[optB86b-vdW] rhombohedral Sc₂InGaO₆ in R3, rhombohedral, [0001]–[112̄0] shear strain: +3%: theoretical E_g (direct) = 3.944 eV
[HSE06] SnPtSe4 in P21/m (remark: doubtful: the step to a band edge, which was taken from another method's bands, may not hold here): theoretical E_g (direct) = 0.356 eV
[r2SCAN] orthorhombic Zr₃TiSe₈ in Amm2, orthorhombic: theoretical E_g (direct) = 0.982 eV
[GW (G0W0 from PBE)] tetragonal YNbO₄ (yttrium orthoniobate) in P4̄m2, tetragonal: theoretical E_g (direct) = 3.273 eV; vs measured: YNbO4 (monoclinic fergusonite, C2/c): band gap = 4.55 eV (powder, UV-vis diffuse reflectance)
[PBEsol+D3] InAlP2 in P-4m2, +1% biaxial strain in the (001) plane, other dimensions held: theoretical E_g (direct) = 1.391 eV; vs measured: Al0.5In0.5P (alloy, F-43m): smallest direct gap = 2.69 eV (film, 5 K)
[HSE06] orthorhombic VOF₃ (vanadium trifluoride oxide) in Pnc2, orthorhombic, ε_biax = +1.5% in the (100) plane: theoretical E_g (direct) = 3.529 eV
[HSE06@PBE] cubic RbCdF₃ (rubidium trifluorocadmate) in Pm3̄m, cubic, ε_biax = -1.5% in the (110) plane: theoretical E_g (direct) = 6.637 eV
[HSE06] orthorhombic CaTiO₃ (calcium titanium trioxide) in Pnma, orthorhombic, in the CaMnO₃ lattice: theoretical E_g (direct) = 4.022 eV; vs measured: unstrained CaTiO3 (orthorhombic perovskite, Pnma): smallest direct gap = 3.5 eV (Gamma-Gamma, approximate)
[HSEsol] monoclinic InAl₂AsP₂ in Cm, monoclinic: theoretical E_g (direct) = 2.287 eV
[HSE06] PbHfO2S in P4/mmm, at 3 GPa: theoretical E_g (direct) = 1.900 eV
[HSE06@PBE] AlN (aluminium nitride), ε_biax = -0.75% in the (0001) plane: theoretical E_g (direct) = 5.768 eV; vs measured: unstrained AlN (wurtzite, P63mc): band gap = 6.2 eV (300 K, direct)
[GLLB-SC] Sr3Hf2SnO9 in P4/mmm: theoretical E_g (direct) = 5.781 eV